Compound & Space group & Case & Functional & Result & observed \\
\hline
ilmenite-type TiCdO$_3$ & - & - & DFT-r2SCAN & E$_f$ -2.55 eV per atom & formation enthalpy = -1231 kJ/mol, or -2.551 eV/atom (298 K, Barin's thermochemical tables) \\
tetragonal RhFe$_3$ & P4/mmm, no. 123 & (212) surface & DFT-r2SCAN & WF 4.18 eV & - \\
monoclinic SrOHF & P2$_1$/m, no. 11 & - & diffusion Monte Carlo on cohesion (with LDA's fixed nodes, against r2SCAN) & DMC correction to the cohesive energy -0.02 eV per atom & - \\
tetragonal HgTl$_2$GeTe$_4$ & I$\bar{4}$2m, no. 121 & - & GW (G0W0 from r2SCAN) & calculated electronic band gap 0.55 eV & - \\
monoclinic HgAg$_2$SiTeS$_3$ & Cm, no. 8 & - & r2SCAN+rVV10 & bulk elastic modulus 50 GPa & - \\
monoclinic ordered CdSnAs$_{1.5}$P$_{0.5}$ & C2, no. 5 & - & G0W0 with spin-orbit coupling & calculated electronic band gap 0.35 eV & - \\
hexagonal PtTh$_2$P$_2$ & P6$_3$/mmc, no. 194 & - & DFT-r2SCAN & density ρ 10.78 g/cm3; signed distance to the hull of all other phases (positive above) -26 meV/atom; E$_{coh}$ 6.48 eV per atom; density of states at the Fermi level 0.21 per eV per atom & - \\
FeAlSi & Fddd & - & DFT-r2SCAN & atomic volume 13.1 Å^3/atom & - \\